DFT results

monoclinic Ru5Ta2Ti3 (P2/m, #10) | r²SCAN | average volume per atom 15 Å^3/atom
Mn2FeCoPd2Ni10 (I4/mmm) | GGA-PBEsol | average volume per atom 11 Å^3/atom
monoclinic Nb2Ti2ZrHfN6 (C2, #5) | PET-OMAD-S (machine-learned potential) | average volume per atom 11 Å^3/atom
orthorhombic Sn2SiGeO8 (Immm, #71) | SevenNet-0 (machine-learned potential) | average volume per atom 11 Å^3/atom
orthorhombic CdAu2NaGe2 (Imm2, #44) | GGA-PBE | average volume per atom 21 Å^3/atom
orthorhombic Ti (Cmcm, #63) | PET-MAD-S 1.6 (machine-learned potential) | average volume per atom 17 Å^3/atom; vs lab value: Ti (P63/mmc): volume = 17.66 Å³/atom (diffraction)
monoclinic Ta2InLuO8 (P2, #3) | GGA-PBEsol | average volume per atom 12 Å^3/atom
Al2GaAs3 (Imm2) | r²SCAN | average volume per atom 23 Å^3/atom
CaCdF4 (C2/m) | SevenNet-l3i5 (machine-learned potential) | average volume per atom 14 Å^3/atom
zinc-blende ZnO | rigid-ion Morse (force field) | average volume per atom 12 Å^3/atom; vs lab value: ZnO (P63mc): volume = 11.90 Å³/atom (293 K, diffraction)
monoclinic Ga2AlIn2ScN6 (Cm, #8) | GGA-PBE | average volume per atom 13 Å^3/atom
lonsdaleite (C) (P63/mmc, #194) | SCC-DFTB+LJ (tight binding) | average volume per atom 6 Å^3/atom; vs lab value: volume = 5.56 Å³/atom (diffraction)
orthorhombic ordered ZrSi0.5Ge0.5 (Pmn21, #31) | PET-MAD-S 1.6 (machine-learned potential) | average volume per atom 18 Å^3/atom
BaTaSbO6 (P312) | SevenNet-0 (machine-learned potential) | average volume per atom 16 Å^3/atom
Sn4PbGeTe6 (C2/m) | r²SCAN | average volume per atom 32 Å^3/atom
orthorhombic Nb2SrLi2O7 (Cmcm, #63) | GGA-PBEsol | average volume per atom 12 Å^3/atom; vs lab value: volume = 11.74 Å³/atom (diffraction)
4H-SnS2 (P63mc) | PBEsol+D3 | average volume per atom 22 Å^3/atom
rhombohedral GaInNAs (R3m, #160) | LDA | average volume per atom 18 Å^3/atom
cubic Cs (Fm-3m, #225) | GGA-PBEsol | average volume per atom 110 Å^3/atom; vs lab value: Cs (Im-3m): volume = 110.45 Å³/atom (5 K, diffraction)
monoclinic TiMo2HfO8 (P2/m, #10) | SevenNet-0 (machine-learned potential) | average volume per atom 12 Å^3/atom
MnCo3 (P4/mmm) | GGA-PBEsol | average volume per atom 11 Å^3/atom
trigonal HgZnSTe (P3m1, #156) | GGA-PBE | average volume per atom 28 Å^3/atom
orthorhombic ordered Mg0.25Zn0.75O (Amm2, #38) | GGA-PBE | average volume per atom 13 Å^3/atom
monoclinic ZrCl4 (P2/c, #13) | PET-MAD-S 1.6+D3(BJ) (machine-learned potential) | average volume per atom 27 Å^3/atom; vs lab value: volume = 27.82 Å³/atom (diffraction)